## trigonal Mo3W4Nb2 (P-3m1)
r2SCAN results
volume: 16.2 Å³/atom

## tetragonal CrTiN2 (P4/mmm)
BEEF-vdW results
volume: 9.3 Å³/atom

## tetragonal AgPtEuGe2 (I-4m2)
HSE06 results
remark: not the ground state
volume: 20.2 Å³/atom

## MoRu3RhAl3 (Amm2)
MACE-MPA-0 (machine-learned potential) results
volume: 14.0 Å³/atom

## orthorhombic TiAg2Cs2Se4 (C222)
rMS-RPBEl results
volume: 33.1 Å³/atom

## zinc-blende gallium monoarsenide (F-43m), +1.5% uniaxial strain parallel to [001]
SCAN results
volume: 23.0 Å³/atom
experimental value: unstrained GaAs (F-43m): volume 22.59 Å³/atom (diffraction)

## monoclinic Al2Ca6N (C2/m)
MACE-MPA-0 (machine-learned potential) results
volume: 27.8 Å³/atom

## triclinic elemental nitrogen (P-1), at p = 2 GPa
LDA results
volume: 13.8 Å³/atom

## tetragonal Al2InNi3 (P4/mmm)
HSE06 results
volume: 12.9 Å³/atom

## tetragonal NiTiSi4 (P4/mmm), (100)-plane biaxial strain: +0.8%
r2SCAN results
volume: 14.7 Å³/atom

## orthorhombic Zn3La (Pmmn)
r2SCAN results
volume: 20.8 Å³/atom

## Sc3Zn (I4/mmm)
AM05 results
volume: 20.5 Å³/atom